Ti2BC [Amm2] was studied in r2SCAN, where its cell volume per atom equals 9.8 Å³ per atom.
Al<sub>5</sub>PAs<sub>2</sub>Sb<sub>2</sub> [R3m] was studied in PET-MAD-S 1.6 (machine-learned potential), where its cell volume per atom equals 25.0 Å³ per atom.
As measured, Bi2SeO5 (Aem2) has a volume of 15.91 Å³/atom (293 K, diffraction). Within rVV10, alpha-Bi<sub>2</sub>SeO<sub>5</sub> is found to have a cell volume per atom of 16.4 Å³ per atom.
Ir5Pt3 [P4/mmm] was studied in PET-MAD-S 1.6 (machine-learned potential), where its cell volume per atom equals 14.6 Å³ per atom.